Calculated properties

rhombohedral NaAl2BiO6 (R3, No. 146); DFT (PBEsol); elastic tensor component C33 229.3 GPa; elastic tensor component C44 72.30 GPa; Poisson's ratio νH in the Hill approximation 0.267; longitudinal sound velocity vl (polycrystalline) 6.489 km/s; polycrystalline transverse sound velocity 3.661 km/s; θD from the mean sound velocity 554.1 K
tetragonal BiSeO (I4/mmm, No. 139); DFT (PBEsol); elastic tensor component C33 115.0 GPa; elastic tensor component C44 4.92 GPa; Poisson's ratio νH in the Hill approximation 0.385
tetragonal LaAgGa2Al (I-4m2, No. 119); DFT (PBEsol); elastic tensor component C33 153.9 GPa; elastic tensor component C44 64.77 GPa; Poisson's ratio νH in the Hill approximation 0.240; longitudinal sound velocity vl (polycrystalline) 4.816 km/s; polycrystalline transverse sound velocity 2.816 km/s; θD from the mean sound velocity 343.2 K
Zr3AuAl3Si2 (P-62m); DFT (PBEsol); elastic tensor component C33 201.7 GPa; elastic tensor component C44 86.29 GPa; Poisson's ratio νH in the Hill approximation 0.329; longitudinal sound velocity vl (polycrystalline) 5.629 km/s; polycrystalline transverse sound velocity 2.841 km/s; θD from the mean sound velocity 368.4 K
rhombohedral Hf2ZrN2 (R3m, No. 160); DFT (PBEsol); elastic tensor component C33 378.1 GPa; elastic tensor component C44 24.77 GPa; orientationally averaged unscreened plasma frequency 3.022 eV; intraband plasma frequency ωp (E ∥ ab) 2.824 eV; ħω_p,c 3.382 eV; ρ0λ averaged over transport directions 15.56 10⁻¹⁶ Ω m²
rhombohedral Ta2Nb3W (R-3m, No. 166); DFT (PBEsol); elastic tensor component C33 316.7 GPa; elastic tensor component C44 79.42 GPa; Poisson's ratio νH in the Hill approximation 0.341; longitudinal sound velocity vl (polycrystalline) 4.932 km/s; polycrystalline transverse sound velocity 2.423 km/s; θD from the mean sound velocity 309.9 K
tetragonal SrAg2GaGe (I4mm, No. 107); DFT (PBEsol); elastic tensor component C33 108.0 GPa; elastic tensor component C44 30.79 GPa; orientationally averaged unscreened plasma frequency 5.480 eV; intraband plasma frequency ωp (E ∥ ab) 4.749 eV; ħω_p,c 6.707 eV; ρ0λ averaged over transport directions 13.76 10⁻¹⁶ Ω m²
Nb2PtAl3 (P63/mmc); hybrid DFT (HSE06); elastic tensor component C33 351.9 GPa; elastic tensor component C44 112.6 GPa; Poisson's ratio νH in the Hill approximation 0.243; longitudinal sound velocity vl (polycrystalline) 6.343 km/s; polycrystalline transverse sound velocity 3.697 km/s; θD from the mean sound velocity 489.8 K
hexagonal YRh3Sn2 (P6mm, No. 183); DFT (PBEsol); elastic tensor component C33 263.5 GPa; elastic tensor component C44 62.12 GPa; orientationally averaged unscreened plasma frequency 4.410 eV; intraband plasma frequency ωp (E ∥ ab) 2.969 eV; ħω_p,c 6.380 eV; ρ0λ averaged over transport directions 19.69 10⁻¹⁶ Ω m²
tetragonal SrIrSn (P4/nmm, No. 129); hybrid DFT (HSE06); elastic tensor component C33 65.08 GPa; elastic tensor component C44 26.20 GPa; Poisson's ratio νH in the Hill approximation 0.233; longitudinal sound velocity vl (polycrystalline) 3.511 km/s; polycrystalline transverse sound velocity 2.071 km/s; θD from the mean sound velocity 231.9 K
WC-type NbN (P-6m2, No. 187), pressurized to 5 GPa; DFT (PBEsol); elastic tensor component C33 845.4 GPa; elastic tensor component C44 246.2 GPa; Poisson's ratio νH in the Hill approximation 0.230; longitudinal sound velocity vl (polycrystalline) 8.940 km/s; polycrystalline transverse sound velocity 5.295 km/s; θD from the mean sound velocity 797.6 K [measured: NbN (hexagonal epsilon-NbN, P63/mmc) at ambient pressure: Poisson's ratio = 0.272 (ceramic, 300 K, ultrasonic interferometry), longitudinal speed of sound = 8.77 km/s (ceramic, 300 K, ultrasonic interferometry), transverse speed of sound = 4.91 km/s (ceramic, 300 K, ultrasonic interferometry), Debye temperature = 738 K (ceramic, 300 K, from elastic constants, ultrasonic interferometry)]
tetragonal Ti5Ru (P4/mmm, No. 123); hybrid DFT (HSE06); elastic tensor component C33 186.5 GPa; elastic tensor component C44 84.09 GPa; Poisson's ratio νH in the Hill approximation 0.275; longitudinal sound velocity vl (polycrystalline) 6.505 km/s; polycrystalline transverse sound velocity 3.624 km/s; θD from the mean sound velocity 474.2 K
tetragonal TaGa2Al (I4/mmm, No. 139); hybrid DFT (HSE06); elastic tensor component C33 286.4 GPa; elastic tensor component C44 97.98 GPa; Poisson's ratio νH in the Hill approximation 0.204; longitudinal sound velocity vl (polycrystalline) 5.497 km/s; polycrystalline transverse sound velocity 3.351 km/s; θD from the mean sound velocity 441.4 K
tetragonal Pb2CaBiBr2Cl (P4/mmm, No. 123); DFT (LDA); elastic tensor component C33 81.79 GPa; elastic tensor component C44 8.71 GPa; Poisson's ratio νH in the Hill approximation 0.338; longitudinal sound velocity vl (polycrystalline) 2.960 km/s; polycrystalline transverse sound velocity 1.464 km/s; θD from the mean sound velocity 153.5 K
tetragonal Y3Ag2Al (P4/mmm, No. 123); DFT (PBEsol); elastic tensor component C33 101.2 GPa; elastic tensor component C44 42.90 GPa; orientationally averaged unscreened plasma frequency 3.169 eV; intraband plasma frequency ωp (E ∥ ab) 3.466 eV; ħω_p,c 2.470 eV; ρ0λ averaged over transport directions 21.94 10⁻¹⁶ Ω m²
Mg2SeTe (P4/mmm); DFT (PBEsol); elastic tensor component C33 113.2 GPa; elastic tensor component C44 34.38 GPa; Poisson's ratio νH in the Hill approximation 0.230; longitudinal sound velocity vl (polycrystalline) 4.814 km/s; polycrystalline transverse sound velocity 2.851 km/s; θD from the mean sound velocity 330.0 K